First-principles data

DFT (PBEsol) gives chalcopyrite-type NaPN2 (under biaxial strain of -2.4% in the (001) plane) an a of 4.847 Å, a c-axis length of 7.227 Å, a ρ_calc of 3.206 g cm⁻³, an average distance from each atom to its closest neighbor of 1.814 Å, a shortest center-to-vertex distance in the P coordination polyhedron of 1.636 Å and a maximum first-shell bond length around phosphorus of 1.636 Å. Measurements on unstrained NaPN2 (I-42d) find a = 4.972, c = 6.976 Å (diffraction).
DFT (PBE) gives EuCO3 (R3m) (P = 12 GPa) an a of 5.042 Å, a c-axis length of 7.498 Å, a ρ_calc of 6.397 g cm⁻³, an average distance from each atom to its closest neighbor of 1.531 Å, a shortest center-to-vertex distance in the C coordination polyhedron of 1.294 Å and a maximum first-shell bond length around carbon of 1.294 Å.
DFT (PBEsol) gives Al2B2N3Sb (Amm2) (P = 4 GPa) an a of 2.898 Å, a cell parameter along the b axis of 7.545 Å, a c-axis length of 9.868 Å, a ρ_calc of 3.685 g cm⁻³, an average distance from each atom to its closest neighbor of 1.647 Å and a shortest center-to-vertex distance in the B coordination polyhedron of 1.431 Å.
DFT (PBE) gives RbKHo2S4 (C2/m) an a of 15.17 Å, a cell parameter along the b axis of 4.075 Å, a c-axis length of 7.059 Å, a ρ_calc of 4.488 g cm⁻³, an average distance from each atom to its closest neighbor of 2.887 Å and a β (conventional cell) of 98.86 °.
DFT (PBEsol) predicts that Mn2SeTe (Cm) (under biaxial strain of +2% in the (010) plane) has an a of 7.290 Å, a cell parameter along the b axis of 4.135 Å, a c-axis length of 7.200 Å, a ρ_calc of 5.065 g cm⁻³, an average distance from each atom to its closest neighbor of 2.516 Å and a shortest center-to-vertex distance in the Te coordination polyhedron of 2.653 Å.
r2SCAN+D3(BJ) predicts that HfSSe (P6_3mc) (P = 1 GPa) has an a of 3.568 Å, a c-axis length of 12.46 Å, a ρ_calc of 6.999 g cm⁻³, an average distance from each atom to its closest neighbor of 2.588 Å and a Hf-site bond length averaged over the 6 nearest neighbours of 2.611 Å.
DFT (PBE) predicts that Fe2CoPdNi4 (C2/m) (-1.5% uniaxial strain along [010]) has an a of 7.196 Å, a cell parameter along the b axis of 7.085 Å, a c-axis length of 5.139 Å, a ρ_calc of 9.068 g cm⁻³, an average distance from each atom to its closest neighbor of 2.525 Å and a shortest center-to-vertex distance in the Pd coordination polyhedron of 2.525 Å.
PBE+U predicts that Cr3V2O8 (P2_1) has an a of 5.989 Å, a cell parameter along the b axis of 8.497 Å, a c-axis length of 6.531 Å and a β (conventional cell) of 116.4 °.
DFT (PBE) gives MnFe2Ge (R-3m) (-3% biaxial strain in the (0001) plane) (remark: doubtful) an a of 3.906 Å, a c-axis length of 10.08 Å, a ρ_calc of 8.946 g cm⁻³, an average distance from each atom to its closest neighbor of 2.401 Å, a shortest center-to-vertex distance in the Fe coordination polyhedron of 2.396 Å and a maximum first-shell bond length around iron of 2.851 Å.
r2SCAN meta-GGA gives Rh2Sn (Pnma) (+2% [010] uniaxial strain) an a of 5.515 Å, a cell parameter along the b axis of 4.312 Å, a c-axis length of 7.996 Å, a ρ_calc of 11.34 g cm⁻³, an average distance from each atom to its closest neighbor of 2.665 Å and a shortest center-to-vertex distance in the Sn coordination polyhedron of 2.647 Å. As measured, Rh2Sn (Pnma) has a = 5.52, b = 4.221, c = 8.209 Å (diffraction, on the paper's own axes).
r2SCAN meta-GGA gives TaNb3P4 (P1) (ordered variant in Cm) an a of 4.714 Å, a cell parameter along the b axis of 4.714 Å, a c-axis length of 6.184 Å, a ρ_calc of 7.626 g cm⁻³ and an average distance from each atom to its closest neighbor of 2.534 Å.
DFT (PBEsol) predicts that PtNiGeSi (Pm) has an a of 5.449 Å, a cell parameter along the b axis of 3.490 Å, a c-axis length of 5.867 Å, a ρ_calc of 10.55 g cm⁻³, an average distance from each atom to its closest neighbor of 2.353 Å and a β (conventional cell) of 90.44 °.